DFT results

DFT (LDA) predicts that germanium substituting for gallium (site 3 of 3) in ordered Ga$_{0.75}$Al$_{0.25}$As$_{0.5}$P$_{0.5}$ [P1, No. 1] (1 of 12 replaced) (remark: doubtful: it includes the strain energy of another functional's geometry) has an energy of substitution of 1.57 eV.

PBE+D3(BJ) gives a sheet of WMoS3Se [Pm] (1 layer) a cleavage energy of 0.55 J/m2.

CHGNet 0.3.0 (machine-learned potential) gives ordered Hf$_{0.5}$Ti$_{0.5}$O$_2$ [P$\bar{4}$2$_1$m, No. 113] a V/N of 11.7 Å3/atom.

DFT-PBEsol gives copper substituting for nickel (next to 2 Fe and 10 Ni) in Ni$_3$Fe [Cmmm, No. 65] (16.7% Cu doping) a unit cell dimension a of 4.964 Å, a b-axis lattice constant of 6.962 Å, a lattice constant c of 2.479 Å, an average bond length at the dopant site (12 nearest neighbors) of 2.474 Å and a volume change per atom of 1.060 %.

DFT-PBEsol predicts that the (010) surface of CoNiCuAl3 [Amm2] (4.1 Å film) has a work function of 4.79 eV.

DFT-PBE predicts that the (11-20) surface of ZnSnN2 [R3m] (6.8 Å film) has a conduction band minimum below the vacuum level of 4.94 eV.

DFT-PBEsol predicts that the α-dilithium oxide (111) surface (film 10.7 angstroms in thickness) (remark: doubtful: it includes the strain energy of another functional's geometry) has a surface energy of 0.63 J/m2.

DFT-PBEsol gives LaRhSn [P-62m] a calculated energy gap of 0.00 eV. Experiment gives LaRhSn (P-62m) a band gap of 0 eV (a metal, no gap).